First-principles data

formula  space group  case  functional  average volume per atom [Å3/atom]  expt.
willemite-II Si3N4  I-43d  -0.5% biaxial strain in the (111) plane  PBE  9.7  unstrained Si3N4 (P63/m): volume 10.40 Å³/atom (295 K, diffraction)
epsilon-Cu3Sn  Pmmn  -2% uniaxial strain along [001]  PET-OMAD-S (machine-learned potential)  13.7  unstrained Cu3Sn (Pmmn): volume 14.05 Å³/atom (diffraction)
Mg4ZrHfO8  C2/m  -  SevenNet-l3i5 (machine-learned potential)  12.1  -
stannite-type Cu2CdSnTe4  -  at 1 GPa  LDA  28.5  -
hexagonal CdTe  P63mc  +0.5% uniaxial strain along [1-100]  PBEsol  33.9  unstrained CdTe (F-43m): volume 34.01 Å³/atom (diffraction)
GeSi2  C2/c  -2.4% biaxial strain in the (001) plane  GFN1-xTB (tight binding)  22.0  -
hieratite (K2SiF6)  -  -  RPBE  17.5  volume 14.99 Å³/atom (diffraction)
YScGa2O6  P21/c  -3% biaxial strain in the (001) plane  SevenNet-0 (machine-learned potential)  11.9  -
zinc-blende Si0.5Ge0.5  -  -  PET-OMAD-S (machine-learned potential)  21.2  -
PbAs2Ta2O9  I4/mmm  -  MACE-MPA-0 (machine-learned potential)  13.5  -
ordered W0.5Mo0.5Ni  Pmm2  +0.8% biaxial strain in the (100) plane  PET-OMat-S (machine-learned potential)  13.3  -
Cu12Sn2SiGe  Fmm2  -3% biaxial strain in the (010) plane  MACE-MPA-0 (machine-learned potential)  13.3  -
TiRuAgAl  F-43m  -  PBE  15.3  -
Ba2PbSnO6  P4/mmm  -  MACE-MPA-0 (machine-learned potential)  15.6  -
Bi2Se  P-3m1  +1.2% uniaxial strain along [11-20]  PBE+D3  31.5  -
TiPtSi  F-43m  -1.6% biaxial strain in the (001) plane  r2SCAN  16.6  -